Simulation summary

orthorhombic TiSi3C4 (space group Amm2) by LDA (remark: doubtful) -> hole mass (harmonic mean over directions) 1.994 m_e
rhombohedral AuCuO2 (space group R-3m) by HSE06 -> density of states within about 0.2 eV of the Fermi level 0.331 states/eV per atom, mean Fermi velocity 4.632 10⁵ m/s
Ag2SnTe3 (space group Cmc21) by PBE0-1/3 -> theoretical smallest direct gap 1.634 eV
cubic V7AlN2 (space group Fm-3m) by PET-MAD-S 1.6 (machine-learned potential) -> formation energy -0.6 eV per atom
rhombohedral Mo3Co3Cu (space group R3m), at 12 GPa by r²SCAN -> magnetic moment 0.6 μB per atom
triclinic C12H8N2O4 (space group P-1) by r²SCAN+D4 (remark: doubtful) -> hole mass (harmonic mean over directions) 4.648 m_e
β-MgMoO4, under uniaxial strain of +4.5% in the [100] direction by r²SCANh -> theoretical smallest direct gap 5.020 eV; vs observed: unstrained MgMoO4 (C2/m): band gap = 4.97 eV (single crystal, optical absorption edge)
UNI, freestanding sheet by r²SCAN -> largest spin moment on one atom 1.627 μB
trigonal Nb3Mn5Co3Zn (space group P3m1) by r²SCAN (remark: doubtful) -> density 8.269 g/cm³, mean distance to the nearest neighbour 2.507 Å, lattice constant a 4.874 Å, lattice constant c 7.766 Å, mean distance from the Zn site to its 16 nearest neighbours 2.857 Å
monoclinic LiH3NCl (space group P21) by OFR2 -> hole mass (harmonic mean over directions) 1.751 m_e
trigonal FeNi2Co9N3 (space group P-3m1) by GGA-PBEsol -> theoretical band gap 0.0 eV
CrW3C2N2 (space group P3m1) by HSE06 -> bulk modulus 408 GPa